DFT results

[DFT-LDA] α-lithium boron nitride, at p = 15 GPa (remark: without LO-TO splitting): highest zone-center phonon = 1838 cm⁻¹
[r2SCAN meta-GGA] monoclinic barium carbonate, at p = 4 GPa: lowest optical phonon at the zone centre (negative if imaginary) = 51.76 cm⁻¹, mean electronic relative permittivity = 2.901, long-wavelength refractive index (mean over directions) = 1.703; vs measured: BaCO3 (Pnma) at ambient pressure: refractive index = 1.6 (pigment)
[HSE06 hybrid DFT] Ba2Au4AlGaGe2 (No. 21): formation energy = -0.51 eV per atom
[GGA-PBEsol] CsLiNiF6 (No. 149): volume = 16.2 Å³ per atom
[HSE06 hybrid DFT] MgPdO3 (P6322): calculated smallest direct gap = 3.233 eV, hole mass (harmonic mean over directions) = 2.556 m_e
[r2SCAN meta-GGA] CaMg3P2N6 (No. 1): hole mass (harmonic mean over directions) = 1.335 m_e
[r2SCAN+D3(BJ)] laitakarite (Bi4Se3), under uniaxial strain of -3% in the [1-100] direction: lattice constant a = 4.184 Å, lattice constant c = 41.44 Å, density = 8.346 g/cm³, mean distance to the nearest neighbour = 2.929 Å, shortest distance from Se to its first shell of neighbours = 2.861 Å, longest distance from Se to its first shell of neighbours = 3.082 Å; vs measured: unstrained Bi4Se3 (hexagonal axes, R-3m): a = 4.27, c = 40 Å (single crystal, X-ray diffraction)
[r2SCAN meta-GGA] Cu2CdGeS2Se2 (Fmm2), -3.6% biaxial strain in the (001) plane: volume = 20.8 Å³ per atom
[r2SCAN+SOC] ZrTi2S3Se3 (No. 156): calculated band gap = 0.00 eV
[HISS] PtB (P63/mmc): density of states within about 0.2 eV of the Fermi level = 0.281 states/eV per atom, mean Fermi velocity = 8.555 10⁵ m/s
[HSE06 hybrid DFT] ZnAlAsS (R3m), +2% biaxial strain in the (10-10) plane: calculated smallest direct gap = 1.999 eV
[TASK] Sn2Ge2SSe3 (R3m): calculated smallest direct gap = 0.840 eV
[GGA-PBEsol] HfTiMnPd (No. 99): formation energy = -0.47 eV per atom
[PET-MAD-S 1.6 (machine-learned potential)] CsGaF4 (No. 123): shear modulus (Hill average) = 32.01 GPa, Young's modulus (Hill average) = 80.80 GPa, elastic constant C11 = 144.2 GPa, elastic constant C12 = 27.42 GPa, elastic constant C13 = 27.13 GPa, elastic constant C33 = 77.98 GPa
[PBE0] monoclinic gallium(III) oxide, uniaxially strained by -2.4% along [100], zero transverse strain: calculated smallest direct gap = 5.013 eV; vs measured: unstrained Ga2O3 (β, C2/m): smallest direct gap = 4.9 eV (ARPES)
[PET-MAD-S 1.6 (machine-learned potential)] Mo2P3 (No. 187), (0001) in-plane biaxial strain of +1.5%: lowest optical phonon at the zone centre (negative if imaginary) = 146.4 cm⁻¹
[HSE06 hybrid DFT] ordered Hf0.75Zr0.25O2 (No. 1): calculated band gap = 5.47 eV
[DFT-LDA] RbNaCdF6 (No. 149): density of states within about 0.2 eV of the Fermi level = 1.186 states/eV per atom
[HSE06 hybrid DFT] Ge2In2S5 (No. 164): density of states within about 0.2 eV of the Fermi level = 0.156 states/eV per atom
[HSE06 hybrid DFT] YZrInGa (No. 99): density of states within about 0.2 eV of the Fermi level = 0.652 states/eV per atom
[HSE06 hybrid DFT] Ta3NbCo4Ge4 (No. 215) (remark: without LO-TO splitting): highest zone-center phonon = 325 cm⁻¹
[HSE06 hybrid DFT] Sc2CdIn (No. 225) (remark: without LO-TO splitting): highest zone-center phonon = 198 cm⁻¹
[r2SCAN meta-GGA] MoPt2-type WPt2, at p = 12 GPa: volume = 14.6 Å³ per atom
[DSH] Sr3PBr3 (No. 221), at the lattice parameters of Ca3PBr3: calculated smallest direct gap = 2.446 eV
[HSE06 hybrid DFT] MnRh2Ti (Fm-3m): formation energy = -0.93 eV per atom
[PET-MAD-S 1.6 (machine-learned potential)] Au2HgSiSSe3 (No. 8): formation energy = -0.22 eV per atom
[PET-OMAD-S (machine-learned potential)] SrGaAlS4 (No. 125): formation energy = -1.33 eV per atom
[r2SCAN meta-GGA] Rb2TlTaSe4 (No. 121): formation energy = -1.13 eV per atom
[r2SCAN meta-GGA] ScInAl2N4 (No. 12): volume = 10.1 Å³ per atom
[HSE06 hybrid DFT] Ti2Ni2GeSi (R3m): calculated smallest direct gap = 1.517 eV
[HSE06+D3(BJ)] tungstenite (tungsten disulfide) (No. 194), under uniaxial strain of +1% in the [11-20] direction: calculated band gap = 1.55 eV; vs measured: unstrained WS2 (P63/mmc): band gap = 1.38 eV
[r2SCAN+D3(BJ)-ATM] LiLa2AuO2Se2 (P-4m2), +1.6% biaxial strain in the (001) plane: lowest optical phonon at the zone centre (negative if imaginary) = 20.55 cm⁻¹, mean electronic relative permittivity = 6.885, long-wavelength refractive index (mean over directions) = 2.624